DFT results

As2OS2 (C2/m)
functional: SevenNet-0+D3(BJ) (machine-learned potential)
formation energy: -0.47 eV per atom

tetragonal perovskite SrHfO3, Rb_{Sr}, 1 of 8 replaced
functional: RS-DDH
computed gap between filled and empty levels: 0.000 eV
largest spin moment on one atom: 0.082 μB

VIr2 (I41/amd, no. 141), (101)-oriented surface, slab thickness = 7.4 Å
functional: DFT (LDA)
remark: doubtful: it includes the strain energy of another functional's geometry
surface energy: 3.88 J/m²

BiSbSe2Te (R3m)
functional: PET-OMat-S+D3(BJ) (machine-learned potential)
bulk modulus: 33 GPa
experimental value: BiSbSe2Te (alloy, R-3m): bulk modulus = 46.5 GPa (high-pressure X-ray diffraction)

SrPtO3 (R-3), (11-20) surface, 8.3 Å film
functional: DFT-r2SCAN
ionization potential: 4.70 eV

Ba2NiSbO6 (Fm-3m, no. 225)
functional: DFT-PBEsol
density of states within about 0.4 eV of the Fermi level: 0.413 states/eV per atom
shear modulus (Hill average): 91.25 GPa
Young's modulus (Hill average): 228.1 GPa
elastic constant C11: 257.9 GPa
elastic constant C12: 98.85 GPa
elastic constant C44: 100.0 GPa

Ca2Au6Sb (P-3m1, no. 164), (10-10)-oriented surface, slab thickness = 11.0 Å
functional: HISS
remark: doubtful: it includes the strain energy of another functional's geometry
surface energy: 0.83 J/m²

K4AuCuAs2 (C2/m)
functional: DFT-HSE06
computed band gap: 1.72 eV

columbite TiO2, As_{O}, 1 of 32 replaced
functional: PBEsol+DMFT
largest lasting moment of a d shell in the paramagnet: 0.049 μB
largest instantaneous moment of a d shell: 1.223 μB

ordered Ni3Si0.5Ge0.5 (Fm-3m, no. 225)
functional: AM05
remark: doubtful: it includes the strain energy of another functional's geometry
energy of mixing from Ni3Si and Ni3Ge in the Pm-3m structure: 5.380 meV/atom

CaV3Sb4 (Fmmm), Ge substituting for Sb (6-fold site), 1 in 16
functional: DFT-HSE06
density of states within about 0.4 eV of the Fermi level: 0.478 states/eV per atom

Pb6SSe2Te3 (P3m1, no. 156), P_{Se} (site 2 of 2), 1 of 8 replaced
functional: DFT-PBEsol
remark: doubtful
substitution energy: 1.53 eV

BeHg4Te5, (010) film, about 9 Å thick (on the ordered crystal's own axes), with S for the outermost Te
functional: DFT-PBEsol
ionization potential: 5.37 eV

FeCo2Ga (Fm-3m), Ge substituting for Ga, 1 in 8
functional: DFT-PBEsol
density of states within about 0.4 eV of the Fermi level: 0.534 states/eV per atom
spin polarisation near the Fermi level: -20.93 %
net spin moment of the cell: 40.71 μB
largest spin moment on one atom: 2.782 μB

Zr3SSe3Te2 (P3m1, no. 156), Nb_{Zr} (site 3 of 3), 1 of 12 replaced
functional: r2SCAN+D3(BJ)
density of states within about 0.4 eV of the Fermi level: 0.296 states/eV per atom

NaGeSbO5 (C2/c, no. 15), N_{O} (site 2 of 3), 1 of 20 replaced
functional: DFT-HSE06
computed widest gap near the Fermi level: 3.015 eV
computed gap between filled and empty levels: 3.015 eV
net spin moment of the cell: 1 μB
largest spin moment on one atom: 0.684 μB

Mg11AuZn2Ga2 (P1, no. 1), close dopant pair
functional: BEEF-vdW
density of states within about 0.4 eV of the Fermi level: 0.373 states/eV per atom

In4GaNAs4 (I-4, no. 82), (100)-oriented surface, slab thickness = 4.5 Å
functional: DFT-PBEsol
remark: doubtful: the gap is so narrow that the bands may be crossed or inverted
computed band gap: 0.11 eV

La2Ir3Ga (R-3m, no. 166)
functional: rev-vdW-DF2
density of states within about 0.4 eV of the Fermi level: 0.545 states/eV per atom

CdAl4As2P2S (Pm)
functional: DFT-PBEsol
formation energy: -0.53 eV per atom

LaZnAl (C2/m, no. 12), (001)-oriented surface, slab thickness = 10.9 Å
functional: DFT-PBEsol
work function: 2.72 eV

TiPtAl (P63/mmc, no. 194)
functional: PBEsol+DMFT
largest lasting moment of a d shell in the paramagnet: 0.259 μB
largest instantaneous moment of a d shell: 1.631 μB

CaTiF6 (Fm-3m, no. 225), O_{F}, 1 of 24 replaced
functional: AM05
net spin moment of the cell: 1 μB
largest spin moment on one atom: 0.861 μB

Mg3LaAl8 (P3m1, no. 156)
functional: DFT-r2SCAN
formation energy: -0.15 eV per atom

Sr2V2O7, (110) film, about 12 Å thick (on the ordered crystal's own axes), with S for the outermost O
functional: DFT-r2SCAN
electron affinity: 4.03 eV

ZnGeO3 (Pnma), (100) surface, 5.1 Å film
functional: DFT-PBEsol
computed smallest direct gap: 1.499 eV

rutile WO2
functional: DFT-PBEsol
volume: 10.9 Å³ per atom
experimental value: WO2 (P21/c): volume = 11.09 Å³/atom (diffraction)

SrAu2SnS4 (I222, no. 23), (100)-oriented surface, slab thickness = 6.5 Å
functional: DFT-r2SCAN
surface energy: 0.35 J/m²

UPdIn (P-62m, no. 189)
functional: DFT-PBEsol
lattice constant a: 7.163 Å
lattice constant c: 4.223 Å
experimental value: a = 7.414 Å (Fe2P type)

Zr4Ru7Ge6 (Im-3m, no. 229), v_{Zr}^×, 34-atom host supercell
functional: DFT-r2SCAN
mean outward shift of the defect site's first shell of neighbours: -0.060 Å
largest shift of a host atom: 0.114 Å

post-perovskite NaZnF3 (Cmcm, no. 63), Zn_{Na}^×, 30-atom cell, chemical potentials of the pure elements
functional: DFT-PBEsol
formation energy: 3.92 eV

Ti3AlC2 MAX phase
functional: optB88-vdW
density of states within about 0.4 eV of the Fermi level: 0.330 states/eV per atom